BEEF-vdW gives Ca2Rh3Co2B4 [Fmmm] a heat of formation of -0.5 eV atom⁻¹.

HSE12 gives Sc₃VO₄Cl₄ [Fmm2, no. 42] (remark: doubtful) an electron band mass of 4.36 m₀.

BEEF-vdW gives ordered Ga₁.₅Al₀.₅Se₀.₅Te₁.₅S [Cm, no. 8] a theoretical energy band gap of 0.0 eV.

PET-OMAD-S (machine-learned potential) gives ordered CaMg₂Te₁.₅S₁.₅ [C2/m, no. 12] a bulk modulus B0 of 41 GPa.

r²SCAN+D3(BJ) gives the Mg-Ru-Pd-In compound MgRuPdIn [F4̄3m, no. 216] (-2.4% biaxial strain in the (111) plane) an electronic DOS in a window of about ±0.2 eV centered on the Fermi energy of 0.371 states/eV per atom, an average electron speed at the Fermi level of 6.241 10⁵ m/s, a strain energy of 18.62 meV/atom and a direction-averaged in-plane stress σip (positive for tension) of -8.153 GPa.

PET-OMat-S (machine-learned potential) predicts that ordered K₀.₅Rb₀.₅MgBi [P4mm, no. 99] has a bulk modulus B0 of 18 GPa.

DFT-HSE06 predicts that KAlF₂Cl₂ [P4/mmm, no. 123] has a theoretical Eg^dir of 6.921 eV.

DFT-HSE06 gives ordered In₀.₂₅Ga₀.₇₅P₀.₂₅As₀.₇₅ [Pmm2, no. 25] a lowest q = 0 optical phonon frequency ν_opt (minus sign if imaginary) of 57.35 1/cm.

PET-OMat-S (machine-learned potential) predicts that the Mn-Fe compound MnFe₂ [Cmcm, no. 63] (-1.2% biaxial strain in the (100) plane) has a strain energy of 4.547 meV/atom and a direction-averaged in-plane stress σip (positive for tension) of -6.218 GPa.

DFT-r2SCAN gives ordered Hg₀.₂₅Mg₀.₇₅S₀.₂₅Te₀.₇₅ [Amm2, no. 38] a mass density of 4.552 g cm⁻³, an average nearest-neighbor distance of 2.638 angstrom, a cell length a of 4.493 angstrom, a unit-cell edge length b of 8.950 angstrom, a c-axis length of 12.49 angstrom and an average nearest-neighbor distance at the 4-coordinate Mg site of 2.724 angstrom.

DFT-HSE06 predicts that Cu2ZnBr4 [P-42m] (remark: without LO-TO splitting) has a top zone-centre optical mode of 202 1/cm.

PET-OMAD-S (machine-learned potential) gives the Ta-Pt compound TaPt [P4/mmm, no. 123] a bulk modulus B0 of 236 GPa.

DFT-r2SCAN predicts that ordered Cd₀.₅Mg₀.₅S₀.₂₅Se₀.₇₅ [Amm2, no. 38] has a cell length a of 4.225 angstrom, a unit-cell edge length b of 8.472 angstrom, a c-axis length of 11.89 angstrom, a mass density of 4.233 g cm⁻³, an average nearest-neighbor distance of 2.542 angstrom and a Se–neighbour distance averaged over the 4 closest atoms of 2.606 angstrom.

DFT-r2SCAN predicts that ordered FeAl₁.₅Ga₀.₅ [C2, no. 5] (-1% biaxial strain in the (001) plane) has a maximum first-shell Ga–neighbour separation r_max of 2.641 angstrom and a perpendicular strain ε⊥ along the (001) normal of 0.473 %.

DFT-HSE06 gives the La-Sc-Ga compound LaScGa₂ [P4/mmm, no. 123] (-1% uniaxial strain along [001]) an electronic DOS in a window of about ±0.2 eV centered on the Fermi energy of 0.452 states/eV per atom and an average electron speed at the Fermi level of 4.978 10⁵ m/s.

DFT-PBEsol predicts that NaAsTe2 [R-3m] has a heat of formation of -0.3 eV atom⁻¹.

DFT-PBEsol gives HfZrTi2Ta4Ge4 [Amm2] (at 8 GPa) an electronic DOS in a window of about ±0.4 eV centered on the Fermi energy of 0.532 states/eV per atom.

Experimentally, unstrained SnS2 (P-3m1) has a smallest direct gap of 2.88 eV (optical measurement). r²SCAN+D3(BJ) predicts that tin sulfide (SnS₂) [R3̄m, no. 166] (-1.6% biaxial strain in the (0001) plane) has a theoretical Eg^dir of 2.029 eV.

DFT-PBEsol gives silver aluminum gallium sulfide (Ag₃Al₂GaS₆) [P31m, no. 157] a hole effective mass (harmonic mean over directions) of 0.629 m₀, an arithmetic mean of the Voigt and Reuss shear moduli of 32.83 GPa, an E_VRH of 87.18 GPa, a largest normal-mode wavenumber at the simulation cell's Brillouin-zone center of 417.6 1/cm, an energy of mixing ΔE_mix (reference states: AgAlS₂ and AgGaS₂, both in space group P3m1) of 1.390 meV/atom and a Poisson's ratio (Voigt–Reuss–Hill average) of 0.328.

DFT-r2SCAN gives magnesium scandium selenide (MgSc₂Se₄) [I4̄2m, no. 121] (on the lattice of MgAl2Se4) (remark: without LO-TO splitting) a top zone-centre optical mode of 352 1/cm.

DFT-PBEsol predicts that lanthanum copper silicide (LaCuSi) [P6₃/mmc, no. 194] (remark: without LO-TO splitting) has a top zone-centre optical mode of 294 1/cm.

DFT-HSE06 gives ordered K₂S₀.₅Se₀.₅ [P4/mmm, no. 123] (remark: doubtful: it includes the strain energy of another functional's geometry) a heat of formation of -1.2 eV atom⁻¹.

As measured, CuAlO2 (delafossite 3R, R-3m) has a hole mass of 0.6 m_e (single crystal, in the basal plane, 300 K, ARPES). DFT-PBEsol gives CuAlO2 [Pna21] (remark: doubtful) a hole effective mass (harmonic mean over directions) of 6.136 m₀.

DFT-r2SCAN gives palladium nickel germanide (PdNiGe) [P4/nmm, no. 129] a ρph(300 K) in the ab plane of 11.39 micro-ohm cm, a ρc (phonon-limited, 300 K) of 12.21 micro-ohm cm, an electron-phonon coupling constant λ of 0.122 and a 300 K electron mean free path of 25.23 nm.